{"compound": "Ru2Co2Ni", "space_group": "P2/m", "system": "-3% (001) biaxial strain", "method": "rev-vdW-DF2", "density of states within about 0.2 eV of the Fermi energy [states/eV per atom]": 1.259, "spin polarization P close to the Fermi level [%]": -26.07, "highest spin moment of any atom [μB]": 1.682}
{"compound": "MoCu2Au2", "space_group": "P-3m1", "system": "using the MoPd2Au2 cell parameters", "method": "rev-vdW-DF2", "density of states within about 0.2 eV of the Fermi energy [states/eV per atom]": 0.568}
{"compound": "Li2H4O2BrI", "space_group": "Pmm2", "method": "DFT (r2SCAN)", "frequency of the lowest Γ-point optical mode (negative values denote imaginary frequencies) [1/cm]": 35.42, "ε_∞ (isotropic average)": 2.981, "polarization-averaged long-wavelength refractive index": 1.727}
{"compound": "Y2AuZn", "space_group": "P4/mmm", "method": "DFT (PBEsol)", "cell volume per atom [Å³/atom]": 22}
{"compound": "herzenbergite (tin monosulfide)", "system": "external pressure of 1.5 GPa", "method": "PET-OMAD-S (machine-learned potential)", "G_H [GPa]": 28.67, "Hill-averaged Young's modulus [GPa]": 72.34, "Poisson's ratio (Hill)": 0.261, "v_L (polycrystal) [km s⁻¹]": 3.987, "polycrystalline shear wave velocity [km s⁻¹]": 2.266, "elastic-constant Debye temperature T_D [K]": 266.0, "experiment": "SnS (Pnma) at ambient pressure: shear modulus = 14.5 GPa (ultrasonic pulse echo), Young's modulus = 39.6 GPa (ultrasonic pulse echo), Poisson's ratio = 0.251 (polycrystal, 97% dense, ultrasonic longitudinal and transverse speeds), longitudinal speed of sound = 3715 m/s (ultrasonic pulse echo), transverse speed of sound = 1701 m/s (ultrasonic pulse echo), Debye temperature = 198 K (from elastic constants, ultrasonic pulse echo)"}
{"compound": "Au3InBi2", "space_group": "I4/mmm", "method": "HSE12s", "cell volume per atom [Å³/atom]": 25}
{"compound": "CsSnH", "space_group": "Ama2", "method": "hybrid DFT (HSE06)", "heat of formation [eV per atom]": -0.2}
{"compound": "HgAlSI", "space_group": "P3m1", "method": "rVV10", "elastic-constant Debye temperature T_D [K]": 158.7}
{"compound": "F (fluorine)", "space_group": "Cmce", "system": "external pressure of 2 GPa", "method": "DFT-LDA", "remark": "without LO-TO splitting", "top zone-centre optical mode [1/cm]": 952}
{"compound": "Rb2Li2ZnCdSe4", "space_group": "C222", "method": "DFT (PBEsol)", "remark": "without LO-TO splitting", "top zone-centre optical mode [1/cm]": 369}
{"compound": "Al2AsSb", "space_group": "Pmn2_1", "system": "external pressure of 3 GPa", "method": "DFT (PBEsol)", "calculated minimum vertical band gap [eV]": 0.640}
{"compound": "RbCsO6", "space_group": "Cmmm", "method": "DFT (r2SCAN)", "remark": "without LO-TO splitting", "top zone-centre optical mode [1/cm]": 1361}
{"compound": "BaLi4As2", "space_group": "R-3m", "method": "AM05", "calculated band gap [eV]": 0.6}
{"compound": "Cd2Zn3S3Se2", "space_group": "Imm2", "method": "optB88-vdW", "cell volume per atom [Å³/atom]": 24}
{"compound": "AgHg2TlTe4", "space_group": "I-42m", "method": "DFT (PBEsol)", "incompressibility [GPa]": 41}
{"compound": "FeCu5Pt2", "space_group": "I4/mmm", "method": "r2SCAN+rVV10", "remark": "not the ground state", "density of states within about 0.4 eV of the Fermi energy [states/eV per atom]": 0.437, "spin polarization P close to the Fermi level [%]": -42.08, "highest spin moment of any atom [μB]": 3.276}